First-principles data

- SrMg$_{2}$Sb$_{2}$O$_{8}$ (P$\bar{3}$): optB88-vdW (remark: doubtful: it includes the strain energy of another functional's geometry) enthalpy of formation -2.04 eV/atom
- Pb$_{3}$Se$_{2}$Te (P2/m): DFT-r2SCAN enthalpy of formation -0.61 eV/atom
- PtTe (P63/mmc): DFT-PBEsol enthalpy of formation -0.21 eV/atom
- TaRhNiZn (I$\bar{4}$m2): DFT-r2SCAN enthalpy of formation -0.43 eV/atom
- Pd$_{3}$Ge$_{4}$ (R$\bar{3}$m): vdW-DF3-opt1 (remark: doubtful: it includes the strain energy of another functional's geometry) enthalpy of formation -0.29 eV/atom
- BaScP (P4/nmm): DFT-r2SCAN enthalpy of formation -1.11 eV/atom
- PtCu8 (I4/mmm): DFT-HSE06 (remark: doubtful: it includes the strain energy of another functional's geometry) enthalpy of formation -0.08 eV/atom
- CaGe$_{2}$O$_{5}$ (P$\bar{1}$): MACE-MPA-0 (machine-learned potential) (remark: doubtful) enthalpy of formation -2.24 eV/atom
- CaSn$_{2}$O$_{3}$ (Pnma), 2D sheet, 1-layer slab: rVV10 enthalpy of formation -1.94 eV/atom
- V$_{3}$C$_{2}$ (Cmcm): DFT-r2SCAN enthalpy of formation -0.64 eV/atom
- Sc4GeTe4 (C2/m): DFT-HSE06 (remark: doubtful: it includes the strain energy of another functional's geometry) enthalpy of formation -1.35 eV/atom
- Zn3Cd5Hg2Se2Te8 (Pm): DFT-r2SCAN (remark: doubtful: it includes the strain energy of another functional's geometry) enthalpy of formation -0.49 eV/atom
- Rb2K2AuBr2Cl (P2/m): DFT (LDA) enthalpy of formation -1.61 eV/atom
- Sr3CaZn4O8 (Pm): MACE-MPA-0 (machine-learned potential) enthalpy of formation -2.23 eV/atom
- Nb$_{2}$AsP (Cm): DFT-r2SCAN enthalpy of formation -0.95 eV/atom
- GeSiCSn (Pmm2): r²SCAN+SOC (remark: doubtful: it includes the strain energy of another functional's geometry) enthalpy of formation 0.47 eV/atom
- BaSrCaLaTe$_{4}$ (P2/m): BEEF-vdW enthalpy of formation -1.68 eV/atom
- YbHg$_{2}$ (P6/mmm): DFT-r2SCAN (remark: doubtful) enthalpy of formation -0.52 eV/atom
- ScCo$_{4}$Sn$_{2}$Ge$_{4}$ (I$\bar{4}$2m): DFT-PBEsol enthalpy of formation -0.36 eV/atom
- trigonal BaSi2 (P-3m1): DFT-HSE06 (remark: doubtful: it includes the strain energy of another functional's geometry) enthalpy of formation -0.37 eV/atom; vs experiment: BaSi2 (Pnma): formation enthalpy -140 kJ/mol (powder, Knudsen effusion vapour pressures)
- HfTaNb$_{2}$S$_{8}$ (C2/m): rev-vdW-DF2 (remark: doubtful: it includes the strain energy of another functional's geometry) enthalpy of formation -1.39 eV/atom
- Nb$_{8}$B$_{4}$Sn$_{2}$SeS (Imm2): N12 (remark: doubtful: it includes the strain energy of another functional's geometry) enthalpy of formation -0.78 eV/atom
- B5P2AsSb2 (C2): PET-MAD-S 1.6 (machine-learned potential) enthalpy of formation -0.03 eV/atom
- MnCo$_{4}$ (I4/m): DFT (LDA) (remark: doubtful: it includes the strain energy of another functional's geometry) enthalpy of formation 0.23 eV/atom